Calculated properties

trigonal SrZrSeO₆ (space group P312) / evGW0@r²SCAN / theoretical smallest valence-to-conduction band gap at the same k-point: 4.642 eV
In2Al3As3P2 (space group Imm2) / DFT-r2SCAN / theoretical smallest valence-to-conduction band gap at the same k-point: 1.593 eV
monoclinic Na₂SiGeH₆ (space group Pm) / r²SCANh+SOC / theoretical smallest valence-to-conduction band gap at the same k-point: 3.309 eV
orthorhombic CdSiAsP (space group I2₁2₁2₁), lattice parameters set to ZnSiAsP values / DFT (LDA) / theoretical smallest valence-to-conduction band gap at the same k-point: 1.335 eV
Mg2CdI6 (space group C2/m) / HSE06+D3 / theoretical smallest valence-to-conduction band gap at the same k-point: 3.686 eV
InGaBAlP4 (space group Pm) / DFT (LDA) / theoretical smallest valence-to-conduction band gap at the same k-point: 0.515 eV
KAuO2 (space group Cmcm), +0.75% biaxial strain in the (001) plane / DSH / theoretical smallest valence-to-conduction band gap at the same k-point: 5.805 eV
monoclinic Pb₄SSe₂Te (space group P2/m), (001) plane strained biaxially by +1.6%, remaining dimensions unchanged / BEEF-vdW / theoretical smallest valence-to-conduction band gap at the same k-point: 0.540 eV
orthorhombic Sr₂Ag₂AsPO₈ (space group Amm2), uniaxial [010] strain of +2% / DFT-r2SCAN / theoretical smallest valence-to-conduction band gap at the same k-point: 3.013 eV
Bi2As2STe5 (space group R3m), on the lattice of Bi2Sb2STe5 / HISS / theoretical smallest valence-to-conduction band gap at the same k-point: 0.886 eV
trigonal Bi₄Sb₂S₃ (space group P-3m1), (0001)-plane biaxial strain: +1.5% / rVV10 / theoretical smallest valence-to-conduction band gap at the same k-point: 0.540 eV
InGaN2 (space group R-3m), at 6 GPa / HSE12s / theoretical smallest valence-to-conduction band gap at the same k-point: 2.210 eV; vs expt.: In0.5Ga0.5N (alloy, wurtzite, P63mc): band gap 1.75 eV (film, 295 K, optical absorption)
Ca2SrO3 (space group P-3m1) / mBEEF / theoretical smallest valence-to-conduction band gap at the same k-point: 4.501 eV
hexagonal RbYS₂ (space group P6₃/mmc), (10-10) plane strained biaxially by +2.25%, remaining dimensions unchanged / r²SCAN50+SOC / theoretical smallest valence-to-conduction band gap at the same k-point: 6.612 eV / energy difference ΔE with respect to the unstrained lattice: 9.370 meV atom⁻¹ / average in-plane stress (σxx + σyy)/2 (tensile > 0): 2.342 GPa
In3AlAs2P2 (space group P3m1) / DFT-r2SCAN / theoretical smallest valence-to-conduction band gap at the same k-point: 1.008 eV
rhombohedral AgNa₂BiBr₆ (space group R3) / DFT-HSE06 / theoretical smallest valence-to-conduction band gap at the same k-point: 3.831 eV
rhombohedral LaHF₂ (space group R3m) / HSE06+D3 / theoretical smallest valence-to-conduction band gap at the same k-point: 6.184 eV
ScZnRhO4 (space group Imma) / r²SCAN+D3(BJ) / theoretical smallest valence-to-conduction band gap at the same k-point: 1.171 eV
tetragonal Fr₂K₂OBr₂ (space group I4/mmm) / PBE0-1/3 / theoretical smallest valence-to-conduction band gap at the same k-point: 3.547 eV
tetragonal KRbCa₂AsSb (space group P4mm) / r²SCAN+D4 / theoretical smallest valence-to-conduction band gap at the same k-point: 1.935 eV
Rb2AuCl (space group Cmcm) / DFT-PBEsol / theoretical smallest valence-to-conduction band gap at the same k-point: 0.222 eV
KAlH2 (space group Cmcm) / DFT (LDA) / theoretical smallest valence-to-conduction band gap at the same k-point: 1.158 eV
monoclinic Sr₂BiNbO₆ (space group C2/m) / DD-RSH-CAM / theoretical smallest valence-to-conduction band gap at the same k-point: 3.792 eV
orthorhombic Cu₂CdSnS₂Te₂ (space group Fmm2) / DFT-r2SCAN (remark: doubtful: the gap is so narrow that the bands may be crossed or inverted) / theoretical smallest valence-to-conduction band gap at the same k-point: 0.032 eV